| Formula | Symmetry | Case | Theory | Remark | top zone-centre optical mode [cm^-1] | experiment |
|---|---|---|---|---|---|---|
| B1 ZnO | - | - | PBE | without LO-TO splitting | 210 | ZnO (P63mc): highest zone-centre phonon = 551.7 cm⁻¹ (single crystal, 10 K, inelastic neutron scattering) |
| WSnGe₂O₈ | P2/m | - | SevenNet-0 (machine-learned potential) | without LO-TO splitting | 758 | - |
| ordered Ta₀.₅Nb₀.₅O₂ | Cmmm | - | MACE-MPA-0 (machine-learned potential) | without LO-TO splitting | 619 | - |
| CdZnSSe | P3m1 | - | PBE | without LO-TO splitting | 313 | - |
| CdZnSeTe | R3m | (0001) plane strained biaxially by +1.6% | PET-MAD-S 1.6 (machine-learned potential) | without LO-TO splitting | 200 | - |
| AgIn | P4/mmm | +3.6% biaxial strain in the (001) plane, other dimensions held | LDA | without LO-TO splitting | 108 | - |
| rock-salt LaSb | Fm-3m | - | PBE | without LO-TO splitting | 117 | - |
| NaBiO₂ | C2/c | - | r2SCAN | without LO-TO splitting | 495 | - |